At the PBE+D3(BJ) level, InGaSSe (space group P3m1, #156) (+2.4% isotropic strain within the (0001) plane) shows an a-axis lattice constant of 3.912 Å, a unit-cell parameter c of 31.58 Å, a density of 4.690 g/cc, a nearest-neighbor distance averaged over all atoms of 2.526 Å, a shortest center-to-vertex distance in the Se coordination polyhedron of 2.514 Å and a distance from Se to its farthest first-shell neighbor of 2.636 Å. According to PBE+D3(BJ), LiGaSSe (space group P3m1, #156) (-2% isotropic strain within the (0001) plane) has an a-axis lattice constant of 3.785 Å, a unit-cell parameter c of 13.06 Å, a density of 3.849 g/cc, a nearest-neighbor distance averaged over all atoms of 2.397 Å, a shortest center-to-vertex distance in the Ga coordination polyhedron of 2.422 Å and a distance from Ga to its farthest first-shell neighbor of 2.482 Å. At the PBE+U level, Sr4VCr6O16 (space group Imm2, #44) shows an a-axis lattice constant of 9.300 Å, a cell parameter along the b axis of 9.693 Å and a unit-cell parameter c of 10.45 Å. At the DFT-PBEsol level, a two-dimensional structure of TiSnS2Se2 shows an a-axis lattice constant of 3.516 Å, a cell parameter along the b axis of 6.401 Å, a nearest-neighbor distance averaged over all atoms of 2.514 Å and a height difference Δz between the highest and lowest atoms of 3.236 Å. According to DFT-PBEsol, Co11Pd3 (space group P3m1) (+1.2% biaxial strain in the (0001) plane) has an a-axis lattice constant of 2.587 Å, a unit-cell parameter c of 28.24 Å, a density of 9.816 g/cc, a nearest-neighbor distance averaged over all atoms of 2.447 Å, a shortest center-to-vertex distance in the Co coordination polyhedron of 2.391 Å and a distance from Co to its farthest first-shell neighbor of 2.633 Å. According to DFT-r2SCAN, WS3 (space group P6/mmm) (at 8 GPa) has an a-axis lattice constant of 8.776 Å, a unit-cell parameter c of 4.542 Å, a density of 4.604 g/cc, a nearest-neighbor distance averaged over all atoms of 2.283 Å and an average distance from the S site to its 2 nearest neighbors of 2.286 Å. At the rev-vdW-DF2 level, MnSeO4 (space group Pnma, #62) (remark: not the ground state) shows an a-axis lattice constant of 9.349 Å, a cell parameter along the b axis of 6.881 Å, a unit-cell parameter c of 5.000 Å, a density of 4.087 g/cc, a nearest-neighbor distance averaged over all atoms of 1.747 Å and a shortest Mn nearest-neighbor distance of 2.049 Å. In experiments on MnSeO4 (Pnma), a = 9.219 Å (powder, X-ray and neutron diffraction, on the paper's own axes) and the density is 4.157 g/cm³ (β, ZnSO4 type, X-ray density). According to DFT-PBE, TiNbSi4 (space group F222, #22) (-3.6% isotropic strain within the (010) plane) has an a-axis lattice constant of 4.649 Å, a cell parameter along the b axis of 8.443 Å, a unit-cell parameter c of 8.314 Å, a density of 5.153 g/cc, a nearest-neighbor distance averaged over all atoms of 2.465 Å and a shortest center-to-vertex distance in the Si coordination polyhedron of 2.445 Å. At the PBE+D3(BJ) level, α-Bi2SeO5 shows an a-axis lattice constant of 11.37 Å, a cell parameter along the b axis of 16.41 Å, a unit-cell parameter c of 5.523 Å, a density of 7.439 g/cc, a nearest-neighbor distance averaged over all atoms of 1.959 Å and a shortest center-to-vertex distance in the Se coordination polyhedron of 1.717 Å. Experiment gives it a = 11.425, b = 16.244, c = 5.487 Å (293 K, diffraction, on the paper's own axes). At the DFT-PBEsol level, cubic BP (-3% isotropic strain within the (111) plane) shows an a-axis lattice constant of 4.442 Å, a density of 3.171 g/cc, a nearest-neighbor distance averaged over all atoms of 1.914 Å, a shortest center-to-vertex distance in the B coordination polyhedron of 1.914 Å, a distance from B to its farthest first-shell neighbor of 1.951 Å and an out-of-plane strain ε_⊥ for the (111) orientation of 0.674 %. Experiment gives unstrained BP (cubic, F-43m) a density of 2.97 g/cm³. Experiment gives unstrained BP (zincblende, F-43m) a = 4.54 Å (298 K). According to DFT-PBEsol, Zn6S3SeTe2 (space group P3m1, #156) (+1.6% isotropic strain within the (0001) plane) has an a-axis lattice constant of 4.050 Å, a unit-cell parameter c of 19.48 Å, a density of 4.935 g/cc, a nearest-neighbor distance averaged over all atoms of 2.400 Å, a shortest center-to-vertex distance in the Se coordination polyhedron of 2.433 Å and a distance from Se to its farthest first-shell neighbor of 2.470 Å. At the DFT-PBE level, Sc2GaBi3 (space group P-6m2, #187) (-0.75% isotropic strain within the (11-20) plane) shows an a-axis lattice constant of 4.649 Å, a unit-cell parameter c of 9.139 Å, a density of 7.559 g/cc, a nearest-neighbor distance averaged over all atoms of 2.986 Å, a shortest center-to-vertex distance in the Bi coordination polyhedron of 3.002 Å and a distance from Bi to its farthest first-shell neighbor of 3.197 Å. At the DFT-PBEsol level, pyrargyrite Ag3SbS3 (space group R3c) (-1.6% biaxial strain in the (0001) plane) shows an a-axis lattice constant of 10.47 Å, a unit-cell parameter c of 9.370 Å, a density of 6.069 g/cc, a nearest-neighbor distance averaged over all atoms of 2.414 Å, a shortest center-to-vertex distance in the Sb coordination polyhedron of 2.503 Å and a distance from Sb to its farthest first-shell neighbor of 2.503 Å. Experiment gives unstrained Ag3SbS3 (pyrargyrite, R3c) a = 11.06, c = 8.73 Å and a density of 5.85 g/cm³ (pure mineral). According to DFT-r2SCAN, ReSnS2Te2 (space group Imm2, #44) (+0.5% isotropic strain within the (100) plane) has an a-axis lattice constant of 6.907 Å, a cell parameter along the b axis of 8.531 Å, a unit-cell parameter c of 11.49 Å, a density of 6.123 g/cc, a nearest-neighbor distance averaged over all atoms of 2.536 Å and a shortest center-to-vertex distance in the Te coordination polyhedron of 2.756 Å. At the DFT-r2SCAN level, BiTiO3 (space group R3m, #160) shows an a-axis lattice constant of 5.622 Å, a unit-cell parameter c of 6.959 Å, a density of 7.973 g/cc and a nearest-neighbor distance averaged over all atoms of 2.036 Å. At the DFT-PBE level, Cd2Hg2ZnTe5 (space group R3m, #160) shows an a-axis lattice constant of 4.631 Å, a unit-cell parameter c of 56.75 Å, a density of 6.284 g/cc, a nearest-neighbor distance averaged over all atoms of 2.812 Å, a shortest center-to-vertex distance in the Cd coordination polyhedron of 2.852 Å and a distance from Cd to its farthest first-shell neighbor of 2.867 Å. At the PBE+D3(BJ) level, NbWS2Se2 (space group P3m1) (-0.8% biaxial strain in the (0001) plane) shows an a-axis lattice constant of 3.260 Å, a unit-cell parameter c of 12.33 Å, a density of 7.298 g/cc, a nearest-neighbor distance averaged over all atoms of 2.473 Å, a shortest center-to-vertex distance in the Se coordination polyhedron of 2.541 Å and a distance from Se to its farthest first-shell neighbor of 2.577 Å. According to DFT-PBE, BaCd2P2 (space group P-3m1, #164) (-2.4% isotropic strain within the (0001) plane) has an a-axis lattice constant of 4.344 Å, a unit-cell parameter c of 7.720 Å, a density of 5.582 g/cc, a nearest-neighbor distance averaged over all atoms of 2.757 Å, a shortest center-to-vertex distance in the Ba coordination polyhedron of 3.237 Å and a distance from Ba to its farthest first-shell neighbor of 3.237 Å. Experimentally, unstrained BaCd2P2 (P-3m1) has a = 4.402 Å (powder, Guinier X-ray diffraction). According to PBE+D3(BJ), TaWMo2Se8 (space group P-6m2, #187) (-1.5% isotropic strain within the (11-20) plane) has an a-axis lattice constant of 3.284 Å, a unit-cell parameter c of 25.01 Å, a density of 8.364 g/cc, a nearest-neighbor distance averaged over all atoms of 2.533 Å, a shortest center-to-vertex distance in the W coordination polyhedron of 2.529 Å and a distance from W to its farthest first-shell neighbor of 2.541 Å. According to DFT-r2SCAN, Sr2HfSnO6 (space group Fm-3m) has an a-axis lattice constant of 8.170 Å, a density of 6.924 g/cc and a nearest-neighbor distance averaged over all atoms of 2.210 Å. At the PBE+D3(BJ) level, Bi2Sb2SeTe5 (space group Cm, #8) (+1.5% axial strain in the [010] direction) shows an a-axis lattice constant of 19.92 Å, a cell parameter along the b axis of 4.347 Å, a unit-cell parameter c of 7.407 Å, a density of 7.197 g/cc, a nearest-neighbor distance averaged over all atoms of 2.994 Å and a shortest center-to-vertex distance in the Te coordination polyhedron of 2.964 Å. At the PBE+U level, K4CdMn3F12 (space group Cmmm, #65) shows an a-axis lattice constant of 8.629 Å, a cell parameter along the b axis of 17.24 Å and a unit-cell parameter c of 4.327 Å. At the DFT-PBEsol level, La3Sc3Tl2C2 (space group P-4m2, #115) (+1.5% isotropic strain within the (001) plane) shows an a-axis lattice constant of 4.875 Å, a unit-cell parameter c of 9.739 Å, a density of 7.062 g/cc, a nearest-neighbor distance averaged over all atoms of 2.569 Å, a shortest center-to-vertex distance in the Tl coordination polyhedron of 3.262 Å and a distance from Tl to its farthest first-shell neighbor of 3.639 Å. At the DFT-r2SCAN level, Sn2GeC (space group P-4m2) (+2% biaxial strain in the (001) plane) shows an a-axis lattice constant of 4.012 Å, a unit-cell parameter c of 5.567 Å, a density of 5.969 g/cc, a nearest-neighbor distance averaged over all atoms of 2.384 Å, a shortest center-to-vertex distance in the C coordination polyhedron of 2.320 Å and a distance from C to its farthest first-shell neighbor of 2.320 Å.